compound	symmetry	system	method	computed band gap [eV]	lab value
Ir4SiGe	Pmn21, no. 31	-	DFT-LDA	0.00	-
Mn5Fe2Pt3	P4/mmm, no. 123	on the lattice of Mn5Fe2Ni3	hybrid DFT (HSE06)	0.00	-
Ag7Cu3	C2/m, no. 12	at 4 GPa	hybrid DFT (HSE06)	0.00	-
Cs2BeSi	Cmcm, no. 63	-	hybrid DFT (HSE06)	1.13	-
NaAu5Zn	I-4m2	-	DFT (r2SCAN)	0.00	-
NbPtS2Se2	Pm	at 4 GPa	HSE06+D3(BJ)	0.00	-
Na2MnF6	P-31m	spins ferromagnetic	r2SCANh	4.77	-
Co4Al3Ge	P4/mmm, no. 123	at 10 GPa	PBEsol+DMFT	0.00	-
Al7As4Sb3	R3	-	DFT-LDA	1.34	Al7As4Sb3 (alloy, F-43m): band gap 1.64 eV (film, photocurrent spectrum)
BiSbO4	I41/amd, no. 141	-	hybrid DFT (HSE06)	3.57	-
Tl3Bi3Te5Se	Cm, no. 8	-	DFT-LDA	0.47	-
LuBiO4	P21/c, no. 14	-	AK13	1.51	-
BaC2	C2/m, no. 12	-	hybrid DFT (HSE06)	3.39	-
Ca2MgAg4Al3	P-4m2, no. 115	-	PBEsol+SOC	0.00	-
Sr2ZrO2Se2	I4/mmm, no. 139	-	mBEEF	2.49	-
EuCo2Sb2	I4/mmm, no. 139	-	PBEsol+SOC	0.00	-
Ta2Co6B	Fm-3m, no. 225	spins ferromagnetic	DFT-LDA	0.00	-
Co2Ni2Cu3	Imm2	at 4 GPa	hybrid DFT (HSE06)	0.00	-
HgZnSSe	P2/m, no. 10	on the lattice of CdZnSSe	DFT (PBEsol)	0.00	-
YRh2Si2	I4/mmm, no. 139	-	hybrid DFT (HSE06)	0.00	-
FeCoPd6	P4/mmm, no. 123	-2.25% biaxial strain in the (001) plane	PBEsol+SOC	0.00	-
C22H14N2	P21/c, no. 14	-	HISS	3.01	-
Ba3Mg2Cu2As4	P-3m1, no. 164	+2% uniaxial strain along [11-20]	hybrid DFT (HSE06)	0.91	-
Ni4S	I-42m, no. 121	on the lattice of Pd4S	HISS	0.00	-